Calculated properties

Calculations on AgZn3InSe5 (P1, #1) with r2SCAN0 yield a computed Eg of 2.70 eV. As measured, V2O5 (orthorhombic layered (Pmmn)) has an optical gap of 2.3 eV (single crystal, 300 K, transmission EELS). Calculations on V2O5 (C2/m) with HSE06 yield a computed Eg of 2.36 eV. With HSE06, we obtain for ZrSeTe (C2/m, #12) (+1.6% strain applied along the [100] axis) (remark: doubtful) a computed Eg of 0.23 eV. With HISS, we obtain for In2Al3Sb5 (R3m, #160) a computed Eg of 1.65 eV. With LDA, we obtain for Pb5C3Ge2 (I-4m2, #119) a computed Eg of 0.00 eV. With GW (G₀W₀@r2SCAN), we obtain for Mg3ZnO4 (Pm-3m, #221) a computed Eg of 4.90 eV. With r²SCAN, we obtain for SrMg2Se3 (Immm, #71) a computed Eg of 2.58 eV. Calculations on PbSc2SnO6 (R3, #146) with HISS yield a computed Eg of 4.12 eV. In the lab, LiNbO3 (R3c) shows a band gap of 4.0 eV (approximate). Calculations on trigonal lithium niobate with r2SCAN0 yield a computed Eg of 6.11 eV. Calculations on Mn2Pt3Cu (P4/mmm) with HSEsol yield a computed Eg of 0.00 eV. Calculations on Sn7C (Pmm2) with r²SCAN yield a computed Eg of 0.00 eV. With WC, we obtain for MgHgS2 (P-4m2, #115) (-1% strain applied along the [100] axis) a computed Eg of 1.07 eV.